According to GGA-PBE, orthorhombic cupric sulfide [Cmcm, orthorhombic] has an average volume per atom of 17 Å^3/atom. As measured, it has a volume of 16.71 Å³/atom (8 K, diffraction).

At the r²SCAN level, PtK₂C₂ [P3̄m1, trigonal] shows an average volume per atom of 24 Å^3/atom.

At the optB86b-vdW level, GeTe [Pmn21] shows an average volume per atom of 27 Å^3/atom. As measured, GeTe (Fm-3m) has a volume of 27.27 Å³/atom (diffraction).

According to r2SCAN+rVV10, Pb₂CN₂S [C2/m, monoclinic] has an average volume per atom of 20 Å^3/atom.

At the r2SCAN+rVV10 level, PtPdSi [I4̄m2, tetragonal] shows an average volume per atom of 15 Å^3/atom.

At the HSE level, InCd₂LuS₄ [P3̄m1, trigonal] shows an average volume per atom of 25 Å^3/atom.

According to r2SCAN+rVV10, ZnYSi [P6̄m2, hexagonal] has an average volume per atom of 19 Å^3/atom.

According to r2SCAN+rVV10, SnAu₂K₂S₄ [P1̄, triclinic] has an average volume per atom of 26 Å^3/atom. In the lab, SnAu2K2S4 (P-1) shows a volume of 26.85 Å³/atom (diffraction).

According to r²SCAN, GaAuBa [P6̄m2, hexagonal] has an average volume per atom of 28 Å^3/atom.

According to r²SCAN, Pd₆PrSi₄ [P6̄m2, hexagonal] has an average volume per atom of 16 Å^3/atom.

At the HSE level, CuLiF₄ [Cmmm, orthorhombic] shows an average volume per atom of 11 Å^3/atom.

At the r2SCAN+rVV10 level, Hf₂GeSiTe₂ [P4̄m2, tetragonal] shows an average volume per atom of 22 Å^3/atom.

According to r2SCAN+rVV10, CsSbTe [P2₁/m, monoclinic] has an average volume per atom of 45 Å^3/atom.

At the r2SCAN+rVV10 level, Nb2CO2 [P-3m1] shows an average volume per atom of 12 Å^3/atom.

At the r²SCAN level, YIrC2 [Amm2] shows an average volume per atom of 14 Å^3/atom.

At the r2SCAN+rVV10 level, Nb5As2I8 [C2/m] shows an average volume per atom of 32 Å^3/atom.

According to r²SCAN, Lu₃N₂ [R3̄m, rhombohedral] has an average volume per atom of 17 Å^3/atom.

At the r²SCAN level, yttrium sesquisulfide (Y₂S₃) [R3̄c, rhombohedral] shows an average volume per atom of 25 Å^3/atom. In the lab, Y2S3 (P21/m) shows a volume of 23.57 Å³/atom (293 K, diffraction).

At the r2SCAN+rVV10 level, Sn₃BaI₈ [R3̄m, rhombohedral] shows an average volume per atom of 43 Å^3/atom.

At the r²SCAN level, scheelite zirconium orthogermanate shows an average volume per atom of 10 Å^3/atom. In experiments on it, the volume is 10.41 Å³/atom (diffraction).

At the r2SCAN+rVV10 level, HfK₂O₃ [P6₃/mcm, hexagonal] shows an average volume per atom of 16 Å^3/atom.

At the HSE level, ULi₂F₆ [P31m, trigonal] shows an average volume per atom of 11 Å^3/atom.

At the HSE level, BeCs₃I₅ [I4/mcm, tetragonal] shows an average volume per atom of 48 Å^3/atom.

At the r²SCAN level, ThB2C [Pmma] shows an average volume per atom of 12 Å^3/atom.

At the r²SCAN level, Li₂KPS₄ [I4̄2m, tetragonal] shows an average volume per atom of 21 Å^3/atom.

At the r²SCAN level, Nb₈TiZr [R3m, rhombohedral] shows an average volume per atom of 18 Å^3/atom.

At the HSE level, Al₄P₂S₃ [Cmc2₁, orthorhombic] shows an average volume per atom of 22 Å^3/atom.

At the r2SCAN+D4 level, SbSeCl [P2₁/m, monoclinic] shows an average volume per atom of 31 Å^3/atom.

At the r²SCAN level, Sn₂InCsTe₆ [P1, triclinic] shows an average volume per atom of 41 Å^3/atom.

At the r²SCAN level, CsGeAs3O6 [R3m] shows an average volume per atom of 22 Å^3/atom.

According to r2SCAN+rVV10, chromium diphosphide (CrP₂) [C2/m, monoclinic] has an average volume per atom of 12 Å^3/atom.

At the r2SCAN+rVV10 level, BeZnBr₇Cl [C2/c, monoclinic] shows an average volume per atom of 31 Å^3/atom.